DFT results

compound	symmetry	functional	remark	formation energy per atom [eV/atom]	experiment
ordered Sc0.5Al1.5BN3	P3m1	PET-MAD-S 1.6 (machine-learned potential)	-	-1.15	-
ordered Sc0.25In0.75N	Pm-3m	PET-OMat-S (machine-learned potential)	-	-0.26	-
CoCuSi2	Pmn21	DFT-LDA	doubtful: it includes the strain energy of another functional's geometry	-0.24	-
SnCdSSe	R3m	r²SCAN	-	-0.52	-
InS	P-6m2	SCAN	doubtful: it includes the strain energy of another functional's geometry	-0.69	InS (Pnnm): formation enthalpy = -133.9 kJ/mol, or -0.6939 eV/atom (298 K)
Sc2AuAlGe2	Pmm2	GGA-PBEsol	-	-0.61	-
PbWSe4	P2/m	DFT-LDA	doubtful: it includes the strain energy of another functional's geometry	-0.22	-
Cu2Pt	R32	GGA-PBEsol	-	-0.08	-
CaInNH2	P-6m2	rev-vdW-DF2	-	0.06	-
Ag2CuSn	Pmm2	PBE+SOC	doubtful: it includes the strain energy of another functional's geometry	0.06	-
Sr3LaTa3O12	R3m	WC	doubtful: it includes the strain energy of another functional's geometry	-3.13	-
Fe2Pt3Ni3	Pmmm	WC	doubtful: it includes the strain energy of another functional's geometry	-0.18	-
HfZrNiP	Pm	MACE-MPA-0 (machine-learned potential)	-	-1.00	-
CsCdAs3O6	R3	MACE-MPA-0+D3(BJ) (machine-learned potential)	-	-1.41	-
LiTlF4	R-3m	SevenNet-0 (machine-learned potential)	-	-2.11	-
PbGe2SnTe5	P3m1	MS2	doubtful: it includes the strain energy of another functional's geometry	-0.13	-
TiV2NbO8	Cmm2	DFT-LDA	doubtful: it includes the strain energy of another functional's geometry	-3.00	-
MgCdZnO3	P3m1	GGA-PBEsol	-	-1.70	-
Ti2Si3C5	R3m	r²SCAN	doubtful: it includes the strain energy of another functional's geometry	0.27	-
ordered PbGe0.6Si0.4	Cm	GGA-PBE	-	0.28	-
BaSrHfNbO6	F-43m	SevenNet-0 (machine-learned potential)	-	-3.07	-
CsPbCl3	Amm2	r²SCAN	doubtful: it includes the strain energy of another functional's geometry	-1.78	-
B2 CoAl	Pm-3m	GGA-PBEsol	-	-0.63	formation enthalpy = -26 kcal/mol (298 K)
ordered Si0.5Sn0.5	R3m	MACE-MPA-0 (machine-learned potential)	-	0.16	-
Bi3SbSeTe5	Cm	GGA-PBEsol	-	-0.23	-
Hf5ZrN6	P2/m	GGA-PBEsol	-	-1.98	-
SnZn2Se2Te	P3m1	PET-OMat-S (machine-learned potential)	doubtful: it includes the strain energy of another functional's geometry	-0.37	-
rutile GeO2	P42/mnm	WC	-	-1.62	formation enthalpy = -580.1 kJ/mol (298.15 K)
LiBeP	P4/nmm	WC	-	-0.59	-
HfWN2	P-6	GGA-PBEsol	doubtful: it includes the strain energy of another functional's geometry	-1.19	-
In3AsSb2	Imm2	PET-OMAD-S (machine-learned potential)	-	-0.11	-
W3Ag	P2/m	GGA-PBE	-	0.47	-